{"compound": "cadmium tin magnesium oxide CdSnMgO₃", "space_group": "Pmm2, no. 25", "system": "under an applied pressure of 12 GPa", "method": "MACE-MPA-0 (machine-learned potential)", "volume per atom [Å3/atom]": 12.5}
{"compound": "ruthenium iridium germanide RuIrGe", "space_group": "P6₃/mmc, no. 194", "method": "DFT-PBE", "mean density of states in a window of roughly ±0.2 eV centred on E_F [states/eV per atom]": 0.661}
{"compound": "zincblende BP", "method": "DFT-PBE", "remark": "without LO-TO splitting", "highest Γ-point phonon frequency [cm⁻¹]": 799, "lab value": "highest zone-centre phonon = 794 cm⁻¹ (zinc blende, 300 K, Raman scattering)"}
{"compound": "barium selenide BaSe₃", "space_group": "P-42₁m, no. 113", "system": "+3% axial strain in the [100] direction", "method": "PET-OMat-S (machine-learned potential)", "volume per atom [Å3/atom]": 30.0, "lab value": "unstrained BaSe3 (P-421m): volume = 28.15 Å³/atom (diffraction)"}
{"compound": "Mg5Co9P7", "space_group": "P-6", "system": "-1% uniaxial strain along [0001]", "method": "PET-OMat-S (machine-learned potential)", "E_strain [meV/atom]": 0.554, "σ_uniaxial (tensile > 0) [GPa]": -1.357}
{"compound": "3C-SiC", "system": "uniaxial strain ∥ [110]: +3.6%, transverse dimensions constant", "method": "DFT-PBEsol", "calculated electronic band gap [eV]": 0.99, "lab value": "unstrained SiC (β (cubic, diamond-type), F-43m): band gap = 2.2 eV"}
{"compound": "barium tin titanium oxide Ba₂SnTiO₆", "space_group": "Fm-3m, no. 225", "system": "-1% (001) biaxial strain", "method": "DFT-PBE", "remark": "without LO-TO splitting", "highest Γ-point phonon frequency [cm⁻¹]": 735}
{"compound": "Ag5CuSn2", "space_group": "Pm", "system": "+2.4% biaxial strain in the (001) plane, other dimensions held", "method": "PET-MAD-S 1.6 (machine-learned potential)", "E_strain [meV/atom]": 10.77, "average in-plane stress (σ_xx + σ_yy)/2 (tensile > 0) [GPa]": 3.733}
{"compound": "Ni-Cu-Li compound NiCu₂Li", "space_group": "P4/mmm, no. 123", "system": "in the unit cell of NiCu₂Zn", "method": "DFT (LDA)", "wavenumber of the lowest-lying optical phonon at the Brillouin zone centre (negative if imaginary) [cm⁻¹]": 161.9}
{"compound": "ordered W₀.₅Mo₀.₅STe", "system": "nanosheet, biaxial in-plane strain ε = +3%", "method": "Stillinger-Weber (force field)", "E_strain [meV/atom]": 19.01, "average in-plane stress σ_2D (+ tensile, − compressive) [N/m]": 2.910}
{"compound": "CoNiGeSi", "space_group": "Pmn2₁, no. 31", "system": "-1.5% axial strain in the [100] direction", "method": "DFT-PBE", "volume per atom [Å3/atom]": 12.7}
{"compound": "TaNb3Se6", "space_group": "Pm", "system": "+2% biaxial strain in the (001) plane, other dimensions held", "method": "PET-OMat-S (machine-learned potential)", "E_strain [meV/atom]": 6.754, "average in-plane stress (σ_xx + σ_yy)/2 (tensile > 0) [GPa]": 2.391}
{"compound": "Ba-Zn compound BaZn", "space_group": "Pm-3m, no. 221", "method": "revPBE", "mean density of states in a window of roughly ±0.2 eV centred on E_F [states/eV per atom]": 0.782, "mean Fermi speed [10⁵ m/s]": 5.890}
{"compound": "BaSnO2", "space_group": "P4mm", "method": "r2SCAN+rVV10", "calculated direct band gap [eV]": 1.358}
{"compound": "scandium nickel tin sulfide Sc₂Ni₂SnS", "space_group": "R3m, no. 160", "method": "DFT-PBEsol", "D_calc [g/cc]": 5.890, "average nearest-neighbour interatomic distance [Å]": 2.441, "length of lattice vector a [Å]": 4.161, "c lattice constant [Å]": 20.20, "⟨d_NN⟩ (S site, 4-fold coordination) [Å]": 2.507}
{"compound": "rocksalt TiC", "method": "DFT-PBEsol", "mean density of states in a window of roughly ±0.2 eV centred on E_F [states/eV per atom]": 0.150, "directionally averaged bare plasma frequency [eV]": 3.585, "⟨ρλ⟩ (orientational average) [10⁻¹⁶ Ω m²]": 23.60, "mean Fermi speed [10⁵ m/s]": 5.643}
{"compound": "soda niter (NaNO₃)", "method": "DFT (LDA)", "calculated direct band gap [eV]": 3.268}
{"compound": "ordered Ti₀.₅Zr₀.₅O₂", "space_group": "R-3m, no. 166", "system": "under an applied pressure of 5 GPa", "method": "DFT (r2SCAN)", "ΔV/V [%]": -1.848}
{"compound": "LiOH", "space_group": "P4/nmm, no. 129", "system": "+2% (001) biaxial strain", "method": "r2SCAN+D3(BJ)", "remark": "doubtful: two programs disagree under rev-vdW-DF2", "volume per atom [Å3/atom]": 8.3, "lab value": "unstrained LiOH (P4/nmm): volume = 9.08 Å³/atom (diffraction)"}
{"compound": "cubic SrCl₂", "method": "RPBE", "volume per atom [Å3/atom]": 30.9, "lab value": "volume = 28.30 Å³/atom (diffraction)"}
{"compound": "CdZnS2", "space_group": "P3m1", "method": "HSE06@PBE", "calculated electronic band gap [eV]": 2.17}
{"compound": "Ti-W-Al compound TiWAl₄", "space_group": "Amm2, no. 38", "system": "+2% axial strain in the [001] direction", "method": "DFT-PBEsol", "mean density of states in a window of roughly ±0.2 eV centred on E_F [states/eV per atom]": 0.609, "E_strain [meV/atom]": 2.553, "σ_uniaxial (tensile > 0) [GPa]": 2.526}
{"compound": "tin carbide SnC", "space_group": "P6₃/mmc, no. 194", "method": "rev-vdW-DF2", "wavenumber of the lowest-lying optical phonon at the Brillouin zone centre (negative if imaginary) [cm⁻¹]": -46.72}
{"compound": "Ti2Nb3Mo3", "space_group": "Pmm2", "method": "DFT-PBE", "volume per atom [Å3/atom]": 16.7}